Computed values

- ordered In0.6Al0.4N (Imm2): PET-MAD-S 1.6+D3(BJ) (machine-learned potential) mean atomic volume 13.2 Å³/atom
- ScRhPtAu (Pmmm): DFT (r2SCAN) mean atomic volume 16.0 Å³/atom
- PbMg2S3 (P-3m1): DFT (r2SCAN) mean atomic volume 20.5 Å³/atom
- InTaO4 (Cmmm), +3% biaxial strain in the (001) plane: DFT-PBEsol mean atomic volume 12.9 Å³/atom; vs experiment: unstrained InTaO4 (P2/c): volume 11.98 Å³/atom (diffraction)
- ScCu3 (Fm-3m): hybrid DFT (HSE06) mean atomic volume 14.5 Å³/atom
- In2BaP2 (R-3m): DFT (LDA) mean atomic volume 26.5 Å³/atom; vs experiment: In2BaP2 (P21/m): volume 26.92 Å³/atom (90 K, diffraction)
- ZnRu6Si (P4/mmm): PET-OMat-S (machine-learned potential) mean atomic volume 13.7 Å³/atom
- ZrAg2Au (I4/mmm): DFT (r2SCAN) mean atomic volume 18.2 Å³/atom
- anatase HfO2 (I41/amd): DFT (r2SCAN) mean atomic volume 13.8 Å³/atom; vs experiment: HfO2 (P21/c): volume 11.53 Å³/atom (diffraction)
- PtAuBi3 (P21/m): DFT (r2SCAN) mean atomic volume 26.1 Å³/atom
- ordered Ti2BiSb2.5As0.5 (Amm2): DFT-PBEsol mean atomic volume 21.0 Å³/atom
- Ag2PtPd5 (P2/m): DFT (r2SCAN) mean atomic volume 15.4 Å³/atom
- Ti2CN (Cmc21): DFT (r2SCAN) mean atomic volume 10.2 Å³/atom
- SnI2 (C2/m): r²SCAN+rVV10 mean atomic volume 38.4 Å³/atom
- Ga5PAs4 (I-4m2), +0.8% biaxial strain in the (001) plane: GFN1-xTB (tight binding) mean atomic volume 23.9 Å³/atom
- BaTiV2O8 (C2/m): DFT-PBEsol mean atomic volume 15.2 Å³/atom
- Co2MnCrTa2 (C2/m): DFT (r2SCAN) (remark: doubtful: the cells may be in different spin or electronic states, so their differences needn't come from the stated change) mean atomic volume 13.2 Å³/atom
- orthorhombic WP2, (100) biaxial strain, ε = -2%: DFT (r2SCAN) mean atomic volume 14.4 Å³/atom; vs experiment: unstrained WP2 (Cmc21): volume 14.64 Å³/atom (diffraction)
- GeAsSe (Pnna): r²SCAN+D3(BJ) mean atomic volume 25.7 Å³/atom; vs experiment: volume 24.94 Å³/atom (diffraction)
- Ta2Si3C5 (P3m1), uniaxially strained by -0.75% along [0001]: DFT-PBEsol mean atomic volume 11.7 Å³/atom
- AlPd2Y3 (P4/mmm): PET-OMat-S (machine-learned potential) mean atomic volume 22.4 Å³/atom
- InSc2Y2N5 (R3m): DFT-PBEsol mean atomic volume 12.7 Å³/atom
- ordered Y3Al0.5Ga0.5C (Fm-3m): DFT-PBEsol mean atomic volume 22.4 Å³/atom
- ThSi2-type YSi2 (I4_1/amd), (001) biaxial strain, ε = +0.5%: rev-vdW-DF2 mean atomic volume 19.1 Å³/atom; vs experiment: unstrained YSi2 (P6/mmm): volume 17.71 Å³/atom (diffraction)
- KYSeTe (R3m): rev-vdW-DF2 mean atomic volume 31.6 Å³/atom
- scheelite VLuO4: SevenNet-0+D3(BJ) (machine-learned potential) mean atomic volume 11.4 Å³/atom; vs experiment: VLuO4 (I41/amd): volume 12.80 Å³/atom (298 K, diffraction)
- CaBa2B2Se6 (C2/m): hybrid DFT (HSE06) mean atomic volume 27.8 Å³/atom
- Al4NP3 (P3m1): MACE-MPA-0 (machine-learned potential) mean atomic volume 18.2 Å³/atom
- PdCoAs (F-43m): hybrid DFT (HSE06) (remark: doubtful: a missing or small moment may come from starting with too little spin, or none) mean atomic volume 14.5 Å³/atom
- AlYIn (P6_3/mmc): OFR2 mean atomic volume 22.4 Å³/atom
- W2Ru3Cu3 (Amm2): DFT (r2SCAN) mean atomic volume 13.4 Å³/atom
- Sc2S2BrI (Pmm2): r²SCAN+D3(BJ) mean atomic volume 27.4 Å³/atom